DFT results

LiAg3TiSe4 in P-43m was studied in MS-B86bl, where its volume equals 25.7 Å³/atom.

Within r²SCAN, tetragonal PdPt2 in I4/mmm is found to have a volume of 15.1 Å³/atom.

monoclinic MoVGe4 in C2/m was studied in optB88-vdW, where its volume equals 15.5 Å³/atom.

Within GGA-PBEsol, hexagonal CuYGe in P63mc is found to have a volume of 18.3 Å³/atom.

tetragonal CuPd2Mg in P4/mmm was studied in r²SCAN, where its volume equals 14.2 Å³/atom.

Within GGA-PBEsol, Cd3ZnO4 in I4/mmm is found to have a volume of 12.2 Å³/atom.

Within r2SCAN+rVV10, orthorhombic ZnAu2Ni in Pmmm is found to have a volume of 14.5 Å³/atom.

YHfP2 in C2/m was studied in GGA-PBEsol, where its volume equals 19.4 Å³/atom.

CaPbC4N4S4 in C2 was studied in BEEF-vdW, where its volume equals 19.6 Å³/atom.

Within GFN1-xTB (tight binding), In4NPAs2 in R3m (+1% uniaxial strain along [1-100]) is found to have a volume of 24.5 Å³/atom.

Within B3PW91, monoclinic Cd2Ge2PAs3 in C2 is found to have a volume of 24.7 Å³/atom.

Within HSE12s, rhombohedral AlFe2La in R-3m (remark: doubtful: the cell isn't fully relaxed) is found to have a volume of 22.9 Å³/atom.

Within r²SCAN, rhombohedral In4BAs4Sb in R3m is found to have a volume of 26.9 Å³/atom.

BaHg in Pm-3m was studied in DFT-LDA, where its volume equals 33.0 Å³/atom.

trigonal Pb2GeSn in P3m1 (-2.4% biaxial strain in the (0001) plane) was studied in PET-OMat-S (machine-learned potential), where its volume equals 35.6 Å³/atom.

Within DFT-LDA, rhombohedral NaScSSe in R3m is found to have a volume of 22.6 Å³/atom.

Within HSE, TiAu4 in I4/m (-0.75% uniaxial strain along [100]) is found to have a volume of 16.9 Å³/atom.

Within PET-OMAD-S (machine-learned potential), Ti2MoAl5 in Pmmm is found to have a volume of 15.3 Å³/atom.

ZnPd5As in P4/mmm was studied in r²SCAN, where its volume equals 15.4 Å³/atom.

monoclinic HgAg2GeSSe3 in Cm (+1% biaxial strain in the (001) plane) was studied in PET-OMAD-S (machine-learned potential), where its volume equals 25.0 Å³/atom.

tetragonal In2TiSc5N2 in I4/mmm was studied in PET-OMat-S (machine-learned potential), where its volume equals 17.4 Å³/atom.

Within vdW-DF3-opt1, monoclinic NbAg2LiSe3S in Cm is found to have a volume of 27.5 Å³/atom.

Within GGA-PBEsol, PdZn3 in Cmcm is found to have a volume of 13.8 Å³/atom.

Within GGA-PBEsol, tetragonal HfRb2IBr5 in I4mm is found to have a volume of 34.8 Å³/atom.

Hf3Cu2 in I4/mmm (at 4 GPa) was studied in r2SCAN+SOC, where its volume equals 17.2 Å³/atom.

TaRhCo4 in F-43m was studied in optB86b-vdW, where its volume equals 12.1 Å³/atom.

Within GFN1-xTB (tight binding), hexagonal niobium disulfide (NbS2) in P63/mmc (remark: doubtful: it relaxed to a cell whose proportions differ from the given one's by over 8%) is found to have a volume of 15.4 Å³/atom.

cubic ZnPd3 in Pm-3m (+0.75% biaxial strain in the (001) plane) was studied in r2SCAN-L, where its volume equals 14.9 Å³/atom.

Within MACE-MPA-0+D3(BJ) (machine-learned potential), InGaAl3P5 in Imm2 (+1% biaxial strain in the (001) plane) is found to have a volume of 21.4 Å³/atom.

Zn2SiGePAs3 in P1 was studied in MACE-MPA-0+D3(BJ) (machine-learned potential), where its volume equals 21.3 Å³/atom.

Experiment gives AlAs (F-43m) a volume of 22.67 Å³/atom (diffraction). Within GGA-PBEsol, B8 aluminum arsenide is found to have a volume of 18.0 Å³/atom.

monoclinic HgAg2SiSeTe3 in Cm was studied in HSEsol+SOC, where its volume equals 28.9 Å³/atom.